crystal	symmetry	system	method	remark	result	experimental value
ordered Ga₀.₅Al₀.₅N	P3m1	Cd_Ga defect, substituted fraction x = 1/9	GGA-PBE	-	total spin magnetic moment of the cell 0.928 μB; maximum spin magnetic moment on a single atom 0.134 μB	-
rutile-type nickelous fluoride	-	-	GGA-PBEsol	-	unit-cell parameter a 4.634 Å; lattice constant c 3.039 Å	a = 4.651, c = 3.084 Å (tetragonal)
B1 aluminium nitride	-	C_N defect, substituted fraction x = 1/16	SevenNet-l3i5 (machine-learned potential)	-	ΔE_sub 3.88 eV	-
LaYTa2O8	C2	neutral Ta vacancy (site 2 of 2), 24-atom cell, from the pure elements	r²SCAN	doubtful: it includes the strain energy of another functional's geometry	E_f 14.24 eV	-
FePtPdNi	Pmmm	-	GGA-PBE	-	unit-cell parameter a 3.673 Å; b-axis lattice constant 3.844 Å; lattice constant c 3.868 Å	-
TaNbC2	P-6m2	(11-20) surface, 4.6 Å film	GGA-PBE	-	N(E) within ~0.2 eV of EF 0.596 states/eV per atom	-
tin monocarbide (SnC)	Pnnm	(001) facet, 3.5 Å thick film	PW91	doubtful: it includes the strain energy of another functional's geometry	surface energy σ 0.30 J/m2	-
InGaPSb	P3m1	(11-20) surface, 6.3 Å film	GGA-PBEsol	-	electron affinity (EA) 4.69 eV	-
ScAlN2	P3m1	(11-20) surface, 8.3 Å film	GGA-PBEsol	-	electron affinity (EA) 2.17 eV	-
scheelite-type lead tungsten oxide	I4₁/a	N_O defect, substituted fraction x = 1/16	GGA-PBEsol	doubtful	total spin magnetic moment of the cell 0.449 μB; maximum spin magnetic moment on a single atom 0.118 μB	-
TiMoAl₄	Amm2	-	r²SCAN	-	unit-cell parameter a 3.907 Å; b-axis lattice constant 3.874 Å; lattice constant c 12.11 Å	-
NbWCN	Cm	(010) surface, 4.4 Å film	CHGNet 0.3.0 (machine-learned potential)	-	surface energy σ 1.84 J/m2	-
GeSiO4	Pc	(010) surface, 21.2 Å film	PBE0@PBE	-	electron affinity (EA) 4.16 eV	-
HfZrO4	P21/m	(010) surface, 3.6 Å film	HSE	-	VBM depth below vacuum 7.12 eV	-
Ge₂PBr	-	neutral V_Ge defect (5-fold site) in a sheet, biaxial strain ε∥ = +2%, cell size 32 atoms	PW91	doubtful	VBM depth below vacuum 5.44 eV	-
β-trigermanium tetranitride (0001)	P6₃/m	7.7 Å thick film	DFT-LDA	doubtful: it includes the strain energy of another functional's geometry	surface energy σ 2.33 J/m2	-
Ca₈SCl₁₅	Cm	long dopant–dopant distance	PBE+D3(BJ)	-	d_min(S–S) 5.139 Å	-
Ti2SeS	P-6m2	(11-20) surface, 11.5 Å film	GGA-PBEsol	-	mean NN distance 2.424 Å; slab thickness between the outermost nuclei 10.40 Å; shortest nearest-neighbor distance 2.296 Å	-
Sn2SiGe3	P3m1	neutral Sn-on-Si antisite (next to 4 Sn), 36-atom cell, from the pure elements	MACE-MPA-0 (machine-learned potential)	-	E_f 0.05 eV	-
ordered AlSb₀.₂₅As₀.₇₅	P4̄3m	-	PET-OMat-S+D3(BJ) (machine-learned potential)	-	E_form -0.30 eV per atom	-
CuPt-ordered In₀.₅Al₀.₅P	R3m	-	HSE06@PBE	-	computed bandgap 2.10 eV	In0.5Al0.5P (alloy, F-43m): smallest direct gap 2.61 eV (film, 6e+17 carriers per cm³, p-type cladding layer in laser structure, photoreflectance)
A15 Ta3Au	Pm-3n	-	EAM (force field)	-	mean atomic volume 18.9 Å³/atom	volume 17.78 Å³/atom (diffraction)
In₅NP₃As (010)	Imm2	4.1 Å thick film	r²SCAN	-	electron affinity (EA) 4.39 eV	-
ZrSSe	P3m1	As_Se defect, substituted fraction x = 1/9	PBE+D3(BJ)	-	unit-cell parameter a 3.677 Å; lattice constant c 5.832 Å; ⟨d⟩ from the doped site to its 3 NNs 2.695 Å; ΔV/V (per-atom volumes) -1.447 %	-